Compound & Symmetry & System & Method & Remark & Highest phonon wavenumber at q = 0 (without LO–TO splitting) [cm-1] & experimental value \\
\hline
rhombohedral BaClBr & R3̄m & - & SevenNet-0 (machine-learned potential) & without LO-TO splitting & 140 & - \\
tetragonal PtRh & P4/mmm & - & HSE06 & without LO-TO splitting & 227 & - \\
cubic AgCaSrSb & F4̄3m & - & PET-OMAD-S (machine-learned potential) & without LO-TO splitting & 151 & - \\
famatinite Cu3SbS4 & I-42m & - & PBEsol & without LO-TO splitting & 306 & Cu3SbS4 (I-42m): highest zone-centre phonon = 344 cm⁻¹ (film, Raman) \\
cubic Mn₄ZrTa & F4̄3m & - & SevenNet-l3i5 (machine-learned potential) & without LO-TO splitting & 236 & - \\
hexagonal Zn₄AuTa & P6/mmm & - & PBEsol & without LO-TO splitting & 246 & - \\
tetragonal Ir₂LaB₂N & I4/mmm & - & PBEsol & without LO-TO splitting & 1116 & - \\
monoclinic Al₃BNP₃ & Cm & pressurized to 2 GPa & MACE-MPA-0 (machine-learned potential) & without LO-TO splitting & 639 & - \\
ω-Ti & - & - & PBEsol & without LO-TO splitting & 224 & - \\
trigonal Ag₂Cu₂MgSr & P3̄m1 & constrained to the SrMgCu₂Zn₂ lattice & HSE06 & without LO-TO splitting & 220 & - \\
SrAl2O4 & Fd-3m & - & r2SCAN & without LO-TO splitting & 780 & - \\
SiGe4C & P3m1 & - & HSE06 & without LO-TO splitting & 660 & - \\